First-principles data

Pd₄Ba₂PAs₃ (P4mm), +1% biaxial strain in the (110) plane by PET-OMat-S (machine-learned potential) → average volume per atom 22.6 Å3/atom
C15 LaNi2 (Fd-3m), -1% biaxial strain in the (110) plane by PET-OMat-S (machine-learned potential) → average volume per atom 16.4 Å3/atom [measured: unstrained LaNi2 (Fd-3m): volume 16.80 Å³/atom (diffraction)]
Sn₂Cu₃Au₃ (Amm2), -1.5% uniaxial strain along [010] by PBEsol → average volume per atom 16.5 Å3/atom
ZnSn₃O₄ (P4mm) by r2SCAN+rVV10 → average volume per atom 17.0 Å3/atom
MgHgPtGd (F4̄3m), at 3 GPa by PBE → average volume per atom 20.7 Å3/atom
PbLaLiP₂ (Pmmm), -0.75% uniaxial strain along [100] by PBE → average volume per atom 22.1 Å3/atom
Co4GeSi3 (R3), at 8 GPa by GFN1-xTB (tight binding) → average volume per atom 11.2 Å3/atom
Ga₅P₄As (R3m) by PET-MAD-S 1.6+D3(BJ) (machine-learned potential) → average volume per atom 20.4 Å3/atom
Ti₃SiO₄ (Imm2) by PBEsol → average volume per atom 10.2 Å3/atom
Mn₂SeTe (P6̄m2) by PET-OMat-S (machine-learned potential) → average volume per atom 21.2 Å3/atom
LuAP (P6₃/mmc) by SevenNet-l3i5 (machine-learned potential) → average volume per atom 11.4 Å3/atom
TaNb3As2N2 (Cm) by MACE-MPA-0 (machine-learned potential) (remark: doubtful: it relaxed to a cell whose proportions differ from the given one's by over 8%) → average volume per atom 14.4 Å3/atom